DFT results

According to r2SCAN+rVV10, the hafnium tin oxide Hf₂SnO₆ [P2₁/c] has a volume of 11.7 Å³/atom. According to DFT (r2SCAN), the lithium holmium cadmium phosphide LiHoCdP₂ [P3̄m1] has a volume of 20.1 Å³/atom. At the DFT (r2SCAN) level, the titanium chromium carbide Ti₃CrC [P2₁/m] shows a volume of 14.0 Å³/atom. According to r2SCAN+rVV10, IrSbTe₄ [Pca2₁] has a volume of 27.3 Å³/atom. At the DFT (r2SCAN) level, ScMo(BO3)2 [C2/c] shows a volume of 10.0 Å³/atom. According to r2SCANh, zinc-blende aluminum phosphide [F4̄3m] has a volume of 20.5 Å³/atom. According to r2SCAN+U, Cu₃NiSi₄O₁₂ [P2/m] has a volume of 11.6 Å³/atom. At the DFT (r2SCAN) level, strontium arsenide [Cmcm] shows a volume of 34.1 Å³/atom. At the DFT (r2SCAN) level, Sc2HfN [C2/m] shows a volume of 17.4 Å³/atom. At the DFT (r2SCAN) level, ThSeS [Pnma] shows a volume of 23.9 Å³/atom. According to DFT (r2SCAN), copper metasilicate [Pmma] has a volume of 11.7 Å³/atom. In experiments on CuSiO3 (R-3), the volume is 15.50 Å³/atom (diffraction). At the DFT (r2SCAN) level, the potassium chromium nitride KCrN₂ [R32] shows a volume of 15.4 Å³/atom. At the r2SCAN+U level, the sodium cobalt oxide Na₃CoO₄ [Pmn2₁] shows a volume of 14.5 Å³/atom. According to DFT (r2SCAN), Sn(PO₄)Cl [C2/c] has a volume of 14.8 Å³/atom. According to r2SCAN+U, Mg₄Ni₂GeO₈ [I4/mmm] has a volume of 9.8 Å³/atom. According to DFT (r2SCAN), AlB2-type scandium diboride has a volume of 10.1 Å³/atom. Experimentally, ScB2 (P6/mmm) has a volume of 10.08 Å³/atom (diffraction). At the DFT (r2SCAN) level, LaMnFeCrN₄ [P2₁/c] shows a volume of 12.2 Å³/atom. According to r2SCAN+U, Cs₁₂Ba₆MnMo₁₁O₄₈ [P1] has a volume of 19.8 Å³/atom. At the DFT (r2SCAN) level, the bismuth hafnium iridium oxide Bi₃HfIr₄O₁₄ [R3̄m] shows a volume of 12.1 Å³/atom. At the DFT (r2SCAN) level, the indium boride In₂B [C2] shows a volume of 21.7 Å³/atom. According to DFT (r2SCAN), Ba3Zn2O5 [Pbca] has a volume of 17.0 Å³/atom. According to DFT (r2SCAN), KTcO(AsO4) [Pna21] has a volume of 14.9 Å³/atom. According to DFT (r2SCAN), ZrTi₂Nb intermetallic [P3̄m1] has a volume of 19.2 Å³/atom. According to r2SCAN+U, the lanthanum manganese rhodium oxide LaMnRhO₄ [P1̄] has a volume of 12.6 Å³/atom. According to r2SCAN+rVV10, MgBeSe2 [Pna21] has a volume of 21.2 Å³/atom. According to DFT (r2SCAN), MgPtMoO6 [P-1] has a volume of 10.9 Å³/atom. At the DFT (r2SCAN) level, K4BN2Cl [Pm] shows a volume of 23.6 Å³/atom. At the DFT (r2SCAN) level, the tantalum vanadium nitride Ta₂VN₅ [Pnma] shows a volume of 12.2 Å³/atom. According to DFT (r2SCAN), the copper tungsten oxide Cu₂WO₆ [P1̄] has a volume of 13.0 Å³/atom. At the DFT (r2SCAN) level, V₃Fe₅Zn₂ intermetallic [Cm] shows a volume of 12.6 Å³/atom. At the r2SCAN+rVV10 level, PtSnO₄(CO₂) [P2₁] shows a volume of 12.3 Å³/atom. According to r2SCAN+rVV10, PO₂ [R3m] has a volume of 14.2 Å³/atom.